Computed values

CuSnO2, sheet
functional: PBEsol
density of states within about 0.4 eV of the Fermi level: 0.444 states/eV per atom
spin polarisation near the Fermi level: 0.36 %
largest spin moment on one atom: 0.193 μB

zinc blende boron monoarsenide, (110) slab, 20.4 Å thick layer
functional: HSE06@PBE
theoretical band gap: 1.07 eV
measured: BAs (cubic, F-43m): band gap = 2.1 eV (single crystal, (110) face, approximate, interior of cleaved surface, p-type, possible tip-induced band bending, scanning tunnelling spectroscopy)

ordered AlP0.5As0.5 (P3m1), (11-20) slab, 7.9 Å thick layer
functional: r2SCAN
theoretical band gap: 2.13 eV

rh-indium sesquioxide, (0001) slab, 9.7 Å thick layer
functional: PBE
electron affinity: 5.11 eV
measured: In2O3 (Ia-3): electron affinity = 4.5 eV

ordered Hf0.75Zr0.25N (Imm2), (100) slab, 7.9 Å thick layer
functional: MACE-MPA-0 (machine-learned potential)
surface energy: 2.12 J/m2

Ge2SiC (P3m1), neutral Ge-on-C antisite, 36-atom cell, from the pure elements
functional: LDA
remark: doubtful: it includes the strain energy of another functional's geometry
formation energy: -2.71 eV

ordered AgCl0.5Br0.5 (R-3m)
functional: PBE+D3(BJ)
theoretical band gap: 0.99 eV

ordered GaTe0.5Se0.5 (P6_3mc), neutral Te_Se defect, 72-atom supercell, referenced to the pure elements
functional: PBE+D3
remark: doubtful: it includes the strain energy of another functional's geometry
formation energy: 0.50 eV

beta-mercuric sulfide (F-43m)
functional: r2SCAN
volume: 26.2 Å³/atom
measured: volume = 25.05 Å³/atom (diffraction)

wurtzite aluminium arsenide (P6_3mc), (11-20) slab, 10.0 Å thick layer
functional: PBE+D3(BJ)-ATM
electron affinity: 3.88 eV
measured: AlAs (zincblende, F-43m): electron affinity = 3.5 eV (298 K)

WSSe (Cm), two-dimensional (2D) nanosheet, 3 layers thick
functional: LDA
remark: doubtful
electron affinity: 4.24 eV

InGaAl4N6 (Cm), C substituting for N (site 1 of 6), 1 in 24
functional: r2SCAN+rVV10
substitution energy: 4.79 eV

WMo3Se8 (Pmm2), neutral W-on-Mo antisite (site 1 of 3), 24-atom cell, from the pure elements
functional: PBE+D3(BJ)
formation energy: 0.36 eV

IrPdSi2 (Pmn2_1), (100) slab, 7.0 Å thick layer
functional: PBEsol
work function: 4.80 eV

CuSn4 (Ccce), (010) slab, 12.1 Å thick layer
functional: PBE+D3(BJ)
work function: 3.94 eV

Li4MgHg2Ge (R3m), (11-20) slab, 11.4 Å thick layer
functional: PET-MAD-S 1.6 (machine-learned potential)
surface energy: 0.64 J/m2